Task: estimate the r2SCAN result for mercury sulfide in P6_3mc, #186 (started as P63mc (form 2)).
Answer: arithmetic mean of the Voigt and Reuss shear moduli 14.50 GPa, VRH Young's modulus 40.16 GPa, elastic tensor component C11 79.24 GPa, elastic tensor component C12 52.06 GPa, elastic tensor component C13 43.09 GPa and elastic tensor component C33 88.57 GPa

Q: What does PBEsol give for monoclinic tungsten diphosphide (+1% biaxial strain in the (010) plane)?
A: The D(E) averaged from about 0.2 eV below to about 0.2 eV above EF is 0.279 states/eV per atom, the E(ε) − E(0) is 4.507 meV per atom and the mean biaxial stress (tension positive) is 4.901 GPa.

Task: estimate the PET-MAD-S 1.6 (machine-learned potential) result for ZrNb2N3 in P-3m1, #164 (at 2 GPa).
Answer: volume per atom 11.2 A^3/atom

Task: estimate the PBEsol0 result for anatase (titanium dioxide).
Answer: calculated minimum vertical band gap 4.690 eV
Experimentally, TiO2 (I41/amd) has a smallest direct gap of 3.5 eV (anatase).

Task: estimate the PET-OMAD-S (machine-learned potential) result for W2MoS9 in Cmmm (remark: without LO-TO splitting).
Answer: maximum zone-center phonon frequency (no LO-TO splitting) 454 1/cm

Task: estimate the PBE result for Na4SiO4 in P-1 (-1% uniaxial strain along [010]).
Answer: cell length a 5.644 angstrom, length of lattice vector b 5.599 angstrom, c-axis length 8.574 angstrom, mass density 2.565 g/cm^3, average nearest-neighbour interatomic distance 1.965 angstrom and smallest first-neighbour distance of sodium 2.299 angstrom
In experiments on Na4SiO4 (P-1), a = 5.576 Å (on the paper's own axes). In experiments on unstrained Na4SiO4 (P-1), the density is 2.65 g/cm³.

Q: What does PBEsol give for HfZr2CN2 in C2/m, #12 (+1% biaxial strain in the (001) plane, other dimensions held)?
A: The calculated band gap Eg is 0.00 eV.

Task: estimate the PBE+SOC result for K2HgO2 in I4/mmm.
Answer: volume per atom 21.1 A^3/atom
When K2HgO2 (I4/mmm) is measured, the volume is 21.47 Å³/atom (diffraction).

Task: estimate the PBEsol result for CrNiSe2 in P-3m1, #164.
Answer: D(E) averaged from about 0.2 eV below to about 0.2 eV above EF 0.633 states/eV per atom, mean Fermi velocity ⟨vF⟩ 3.341 10⁵ m/s, spin polarization near the Fermi level 52.30 % and largest local spin magnetic moment μ_spin 2.725 μ_B

Task: estimate the revPBE result for MgTiO3 in P4mm (remark: doubtful).
Answer: hole effective mass mh* harmonically averaged over directions 1.444 m0

Q: What does HSE06 give for AgInTe2 in I-42d?
A: The calculated band gap Eg is 0.52 eV.
In experiments on AgInTe2 (I-42d), the band gap is 0.96 eV (chalcopyrite).

Q: What does PBEsol give for ordered Sn0.25Si0.75 in P2_1/m, #11?
A: The D(E) averaged from about 0.2 eV below to about 0.2 eV above EF is 0.202 states/eV per atom.

Q: What does PBEsol0 give for CdMnTe2 in P3m1, #156 (at 1.5 GPa)?
A: The net magnetic moment μ is 1.25 Bohr magnetons per atom.

Q: What does AM05 give for FePd3 in Pm-3m (on the lattice of FeCo3)?
A: The calculated band gap Eg is 0.00 eV.
When unstrained FePd3 (Fm-3m) is measured, the band gap is 0 eV (a metal, no gap).

Q: What does LDA give for CuSnO2 in P4mm (remark: without LO-TO splitting)?
A: The maximum zone-center phonon frequency (no LO-TO splitting) is 565 1/cm.

Q: What does PBEsol give for a sheet of MoVS3Te (+2.4% biaxial strain in its plane)?
A: The average nearest-neighbour interatomic distance is 2.422 angstrom, the thickness excluding van der Waals radii is 3.337 angstrom, the smallest first-neighbour distance of tellurium is 2.704 angstrom and the d_max from Te to its first coordination shell is 2.713 angstrom.

Q: What does PET-OMat-S (machine-learned potential) give for Cd2BiBr in P-6m2, #187?
A: The E_f is -0.19 eV per atom.

Task: estimate the PET-MAD-S 1.6 (machine-learned potential) result for cubic silver oxide in Pn-3m, #224 (remark: without LO-TO splitting).
Answer: maximum zone-center phonon frequency (no LO-TO splitting) 542 1/cm
Experimentally, Ag2O (Pn-3m) has a highest zone-centre phonon of 540 cm⁻¹ (powder, 300 K, far-infrared absorption).

Q: What does PBE0 give for Ag2VNbO6 in R3, #146 (on the lattice of Ag2TaNbO6)?
A: The calculated minimum vertical band gap is 3.799 eV.

Q: What does PBEsol give for CaHgOS in P6_3mc, #186 (-1.6% biaxial strain in the (0001) plane)?
A: The softest optical mode frequency at q = 0 (negative if unstable) is 17.26 1/cm.

Q: What does PET-MAD-S 1.6 (machine-learned potential) give for Ba3ZnP2S in P4/mmm, #123?
A: The arithmetic mean of the Voigt and Reuss shear moduli is 16.45 GPa, the VRH Young's modulus is 43.09 GPa, the elastic tensor component C11 is 66.75 GPa, the elastic tensor component C12 is 33.53 GPa, the elastic tensor component C13 is 11.48 GPa and the elastic tensor component C33 is 92.37 GPa.

Task: estimate the PET-MAD-S 1.6+D3(BJ) (machine-learned potential) result for Mo2S3Se in Pmm2.
Answer: volume per atom 18.5 A^3/atom

Task: estimate the PBEsol result for HfCoNi2Si4 in Pm, #6.
Answer: smallest first-neighbour distance of cobalt 2.193 angstrom and d_max from Co to its first coordination shell 2.467 angstrom

Task: estimate the HSE06@PBE result for ordered RbCl0.6Br0.4 in Immm, #71 (on the lattice of K5Cl3Br2).
Answer: calculated minimum vertical band gap 6.023 eV